First-principles data

When a neutral B-on-As antisite (site 5 of 6) in GaB2As3 [P3m1] (36-atom cell) is calculated with LDA, the density of states N(E) averaged over approximately E$_{F}$ ± 0.4 eV is 0.123 states/eV per atom.
When a (110)-oriented zinc blende MgTe surface (thickness t = 16.1 Å) is calculated with PBE+D3 (remark: doubtful: it includes the strain energy of another functional's geometry), the surface formation energy is 0.47 J/m².
When a sheet of HfZrN2I2 [R3m] (1 layer) is calculated with optB88-vdW (remark: doubtful: it includes the strain energy of another functional's geometry), the formation energy per atom is -1.68 eV atom⁻¹.
We ran PBE on the (110) surface of SnGe [F-43m] (11.0 Å film, hydrogen-capped) and found that its z$_{max}$ − z$_{min}$ of the non-H nuclei in the slab is 8.675 Å and its closest contact distance among atoms other than hydrogen is 2.658 Å.
When a (11$\bar{2}$0)-oriented ScTaC$_{2}$ surface [R$\bar{3}$m] (thickness t = 6.3 Å) is calculated with PBEsol, the density of states N(E) averaged over approximately E$_{F}$ ± 0.2 eV is 0.203 states/eV per atom.
When In$_{3}$Al$_{3}$P$_{3}$Sb$_{2}$As [P31m] is calculated with LAK, the CBM effective mass is 0.17 mₑ.
When a sheet of Bi$_{2}$Te$_{2}$Se [R$\bar{3}$m] (1L nanosheet) is calculated with LDA, the calculated direct band gap is 1.148 eV. Experimentally, bulk Bi2Te2Se (kawazulite, rhombohedral tetradymite-type, R-3m) has a band gap of 0.3 eV (single crystal, 295 K, infrared reflectance with Kramers-Kronig analysis).
When the (10-10) surface of wurtzite AlP [P63mc] (13.4 Å film) is calculated with HSE06@PBE, the E$_{vac}$ − E$_{VBM}$ is 6.17 eV.
When TaMoSe$_{3}$Te [P3m1] is calculated with rev-vdW-DF2 (remark: doubtful), the density of states N(E) averaged over approximately E$_{F}$ ± 0.4 eV is 0.449 states/eV per atom.
When MnBi2Se4 [P-1] is calculated with PBEsol (remark: not the ground state), the largest atomic spin magnetic moment is 4.137 Bohr magnetons. Experiment gives MnBi2Se4 (C2/m) an ordered moment of 3.45 μB (single crystal, for Mn, 4.2 K, single-crystal neutron diffraction).
When RhMnS4 [P21/c] is calculated with PET-OMat-S (machine-learned potential), the formation energy per atom is -0.53 eV atom⁻¹.
We ran HSE06 on a neutral S vacancy in a sheet of WSSe (supercell of 36 atoms) (remark: doubtful) and found that its CBM depth below vacuum is 3.54 eV.